| crystal | symmetry | case | functional | remark | result | measured |
|---|---|---|---|---|---|---|
| β-Si3N4 | P63/m | (0001) face, 5.8 Å thick layer | PBE+D3 | doubtful: it includes the strain energy of another functional's geometry | E_surf 2.91 J/m² | Si3N4 (phase not stated): mean surface energy 1.8 J/m² (clean powder surface) |
| GeSi3O8 | C2/m | B substituting for Si (site 2 of 2), 1 in 9 | vdW-DF | doubtful: the moment doesn't fit the electron count, so bands are partly filled on this k-mesh | total magnetization of the cell 0.708 Bohr magnetons; highest spin moment of any atom 0.202 Bohr magnetons | - |
| tetragonal CsLiBr2 | P4/nmm | - | revPBE+D3(BJ) | - | E_f -1.94 eV/atom | - |
| bcc Fe | - | (111) face, 5.7 Å thick layer | DFT-PBE | - | density of states within about 0.2 eV of the Fermi energy 1.238 states/eV per atom; DOS spin polarization near EF -45.85 %; highest spin moment of any atom 2.851 Bohr magnetons | - |
| rhombohedral SnHfO3 | R-3 | ultrathin sheet, number of layers: 1 | r2SCAN+rVV10 | doubtful: it includes the strain energy of another functional's geometry | E_f -2.81 eV/atom | - |
| trigonal Sn3Ge | P3m1 | (11-20) face, slab thickness 4.5 Å, H-passivated | DFT (LDA) | - | electron affinity 3.37 eV | - |
| Cu2MnSnS4 | Fmm2 | - | r2SCAN+rVV10 | - | magnetization M 0.62 μ_B/atom | Cu2MnSnS4 (I-42m): saturation moment per atom 0.5875 μB (in a saturating field, 1.4 K, vibrating-sample magnetometry) |
| cubic VCoSi | F-43m | (110) face, 9.6 Å thick layer | DFT-PBE | - | electron affinity 4.41 eV | - |